[r2SCAN] orthorhombic Au2InBi in #47: volume = 24 Å³/atom
[PBEsol+D3] monoclinic MgZnO2 in #8: volume = 12 Å³/atom
[PET-MAD-S 1.6 (machine-learned potential)] Ge3Sn2SiN8 in Pm (remark: without LO-TO splitting): top optical phonon = 919 cm-1
[PBEsol] monoclinic SnGa4S7 in #7, -2% equibiaxial strain in (001): hole mass (harmonic mean over directions) = 1.044 m_e, energy relative to the unstrained cell = 5.380 meV/atom, mean in-plane stress, positive in tension = -1.822 GPa
[LDA] tetragonal ZrNiAgSi2 in #119: energy of formation = -0.5 eV/atom
[r2SCAN] NiAs-type IrSn in P63/mmc, at 6 GPa: volume = 19 Å³/atom; vs lab value: IrSn (P63/mmc) at ambient pressure: volume = 19.05 Å³/atom (diffraction)
[r2SCAN] monoclinic Rb2NbBr6 in #12: mean distance from the Rb site to its 5 nearest neighbours = 3.750 Å
[PBEsol] monoclinic Ag2ScAlS2Te2 in #5: mean electron mass = 0.39 m_e